Computed values

rhombohedral HfSn3S7Se [R3m, No. 160]; r²SCAN; ΔHf: -0.77 eV atom⁻¹
orthorhombic Fe2Te [Cmcm, No. 63]; rVV10 (remark: doubtful); D(E) averaged from about 0.2 eV below to about 0.2 eV above EF: 0.724 states/eV per atom; maximum spin magnetic moment on a single atom: 0.470 μB
monoclinic silicon monotelluride [C2, No. 5], +0.5% [100] uniaxial strain; r2SCAN+D3(BJ); volume: 30.8 Å3/atom
trigonal WMo2NbSe8 [P3m1, No. 156]; r2SCAN+D3(BJ); volume: 20.9 Å3/atom
monoclinic V2SnO6 [C2/c, No. 15]; r²SCAN; ΔHf: -2.27 eV atom⁻¹
tetragonal GST124 [I-4m2, No. 119]; GAM; ΔHf: 0.11 eV atom⁻¹ [observed: GeSb2Te4 (layered tetradymite-like, R-3m): formation enthalpy = -79.14 kJ/mol (298 K, silver-saturated, extrapolated from 455-505 K, EMF of galvanic cells)]
trigonal NaCrSe2 [P-3m1, No. 164], at p = 3 GPa; PBEsol+DMFT; largest long-lived d-shell local moment in the paramagnetic state: 3.162 μB; largest instantaneous d-shell moment m_inst: 3.366 μB
W2IrPt [Pmmm]; PBEsol; compression modulus: 345 GPa
C3H12GaN [R3m]; rVV10 (remark: doubtful); volume: 9.2 Å3/atom [observed: volume = 9.78 Å³/atom (150 K, diffraction)]
CoPd5 [R32], at 3 GPa; LDA; D(E) averaged from about 0.2 eV below to about 0.2 eV above EF: 1.339 states/eV per atom; degree of spin polarisation around EF: -57.76 %; maximum spin magnetic moment on a single atom: 2.054 μB
tetragonal LaPdAs [I41md, No. 109]; BEEF-vdW; ΔHf: -1.19 eV atom⁻¹
tetragonal Pb4SnS3Se2 [I4/mmm, No. 139], (110) plane strained biaxially by +2.4%; PBEsol (remark: doubtful: the gap is so narrow that the bands may be crossed or inverted); calculated min. direct gap: 0.071 eV